DFT results

Q: What does r²SCANh+SOC give for Ba4BrHN2 in R-3m (-0.75% biaxial strain in the (0001) plane)?
A: The computed E_gap is 1.9 eV.

Q: What does r²SCAN-L give for Cs3TlF4 in R3m?
A: The computed E_gap is 4.3 eV.

Q: What does vdW-DF3-opt2 give for Cu3MgNi2 in P6/mmm?
A: The computed E_gap is 0.0 eV.

In the lab, unstrained Ga2O3 (β, C2/m) shows a band gap of 4.6 eV.
Task: estimate the DFT (LDA) result for Ga2O3 in Pbcn (-1% biaxial strain in the (100) plane).
Answer: computed E_gap 2.6 eV

Q: What does DFT-HSE06 give for NPtSc2Ti in P4/mmm?
A: The computed E_gap is 0.0 eV.

Measurements on unstrained LaNbO4 (monoclinic fergusonite, C2/c) find a band gap of 4.35 eV (powder, UV-vis diffuse reflectance).
Task: estimate the DD-PBE0 result for m-LaNbO4 (-2.4% biaxial strain in the (001) plane).
Answer: computed E_gap 5.6 eV

Task: estimate the r²SCAN+D3(BJ)-ATM result for CaCuF6 in R-3.
Answer: computed E_gap 0.0 eV

Task: estimate the HSEsol result for CaMg2PdPt in Cmcm.
Answer: computed E_gap 0.0 eV

Task: estimate the rev-vdW-DF2 result for ordered Zn0.5Cd0.5At2 in P2/m.
Answer: computed E_gap 1.1 eV

When MgO5Ti2 (Cmcm) is measured, the band gap is 3.6 eV (298 K).
Task: estimate the DD-r²SCANH result for karrooite (MgO5Ti2).
Answer: computed E_gap 5.3 eV

Q: What does DD-r²SCANH give for ordered Sc0.25In0.25Al0.5N in P-4m2 (at 15 GPa)?
A: The computed E_gap is 3.9 eV.

Q: What does TPSS give for ClCsHRb in R3m?
A: The computed E_gap is 3.8 eV.

Task: estimate the evGW0@PBEsol result for CaGa2Te4 in Cccm.
Answer: computed E_gap 1.1 eV

Experimentally, GaMn3 (tetragonal DO22, I4/mmm) has a band gap of 0 eV (a metal, no gap).
Task: estimate the HISS result for GaMn3 in Fm-3m.
Answer: computed E_gap 0.0 eV

Task: estimate the PBEsol+D3(BJ) result for CGa4N2O in I-42m.
Answer: computed E_gap 1.6 eV

Q: What does BLYP give for Cd3S5SeZn3 in P3m1?
A: The computed E_gap is 1.1 eV.

Task: estimate the DD-r²SCANH+SOC result for NbO6ScSr2 in Fm-3m (on the lattice of Sr2AlNbO6).
Answer: computed E_gap 5.4 eV

Task: estimate the WC result for PtNiGeSi in Pmm2 (at 7.5 GPa).
Answer: computed E_gap 0.0 eV

Q: What does DD-r²SCANH give for Bi2In2O3S3 in P1?
A: The computed E_gap is 2.3 eV.

Q: What does DFT-PBEsol give for Cl2Fr2K2O in I4/mmm?
A: The computed E_gap is 1.1 eV.

Task: estimate the evGW@r²SCAN result for ordered GaSb0.2As0.8 in I-4m2.
Answer: computed E_gap 1.3 eV

Task: estimate the DFT-HSE06 result for AsGeNa in P63mc.
Answer: computed E_gap 0.7 eV

Task: estimate the DFT-r2SCAN result for O4PbSi in Cmmm.
Answer: computed E_gap 0.6 eV

Q: What does DFT-r2SCAN give for Ge2Hf3SiZr3 in P-62m?
A: The computed E_gap is 0.0 eV.

Q: What does DFT-HSE06 give for CSn7 in Pm?
A: The computed E_gap is 0.0 eV.

Q: What does DFT (LDA) give for Al2Ru3Si in P4/mmm (on the lattice of Co3Al2Si)?
A: The computed E_gap is 0.0 eV.

Task: estimate the DFT-HSE06 result for AlCdGaSSe3 in P1 (+2% biaxial strain in the (001) plane, other dimensions held).
Answer: computed E_gap 2.8 eV

Q: What does DD-r²SCANH+SOC give for CaSn2O5 in Cmcm?
A: The computed E_gap is 4.6 eV.

When unstrained CdCu2S4Si (orthorhombic, Pmn21) is measured, the band gap is 2.45 eV.
Task: estimate the WC result for wurtzite-stannite CdCu2S4Si (+1.5% uniaxial strain along [010], other dimensions held).
Answer: computed E_gap 1.2 eV

Experimentally, unstrained GeHf2 (I4/mcm) has a band gap of 0 eV (metallic, no gap).
Q: What does DFT-HSE06 give for GeHf2 in I4/mcm (+1.5% shear strain between [001] and [110])?
A: The computed E_gap is 0.0 eV.

Q: What does DFT-r2SCAN give for Nb2Mo3 in R-3m (at 2 GPa)?
A: The computed E_gap is 0.0 eV.

Task: estimate the HISS+SOC result for Br2Cl4Cs2S in I4/mmm.
Answer: computed E_gap 2.7 eV